Simulation summary

crystal  space group  functional  result  observed
CaMgSn  P21/m  DFT (r2SCAN)  distance to the next valence band 0.00 eV  -
ScMgIr2  No. 123  DFT (r2SCAN)  width of hyperbolic range 0.00 eV; mean interband ε2 from 800 to 2500 nm 12  -
Sr2MgGa4Ge3  P-4m2  DFT (r2SCAN)  interband ε2 (3 eV) 15; interband ε2 (5 eV) 5.9  -
HfTi2Ni9  No. 123  DFT (r2SCAN)  states at the Fermi level 0.16 per eV per atom  -
ordered Hf0.5Ti2.5In  No. 139  DFT (r2SCAN)  largest spin moment within a sphere 1.09 μB  -
NiSc6Br10  P-1  r2SCAN+rVV10  elastic constant (C45) 0.2 GPa; elastic constant (C46) -1.2 GPa; elastic constant (C56) -1.0 GPa  -
Ba3CrNp2O9  P-3m1  DFT (r2SCAN)  net moment 0.13 μB per atom  -
AcMoO4Br  No. 12  DFT (r2SCAN)  mean electron mass 2.50 electron masses  -
TmNi10Si2  No. 129  DFT (r2SCAN)  mean Bader basin volume (Tm) 13.3 Å³; mean Bader basin volume (Ni) 11.5 Å³; mean Bader basin volume (Si) 10.8 Å³  -
Sc6AgC3  No. 11  DFT (r2SCAN)  elastic constant (C44) 32.6 GPa; elastic constant (C55) 46.2 GPa; elastic constant (C66) 36.1 GPa; elastic constant (C15) -3.9 GPa; elastic constant (C25) 11.5 GPa; elastic constant (C35) -15.2 GPa  -
Sr2Sc2(B2O5)(BO3)2  No. 2  DFT (r2SCAN)  volume 11.6 Å³ per atom  volume = 11.60 Å³/atom (diffraction)
La2W3Si4  P21/c  DFT (r2SCAN)  energy of formation -0.34 eV per atom  -
Nd3BiO4Cl4  No. 25  DFT (r2SCAN)  energy of formation -2.91 eV per atom  -
LiMoF6  C2/m  r2SCAN+U  nearest neighbours (Mo–F) 1.88 Å; nearest neighbours (Li–F) 1.98 Å  -
Ti4SiB  No. 124  DFT (r2SCAN)  mean Bader basin volume (Ti) 12.6 Å³; mean Bader basin volume (Si) 19.4 Å³; mean Bader basin volume (B) 14.7 Å³  -
C12H8BrFO  No. 9  r2SCAN+rVV10  energy of formation -0.13 eV per atom  -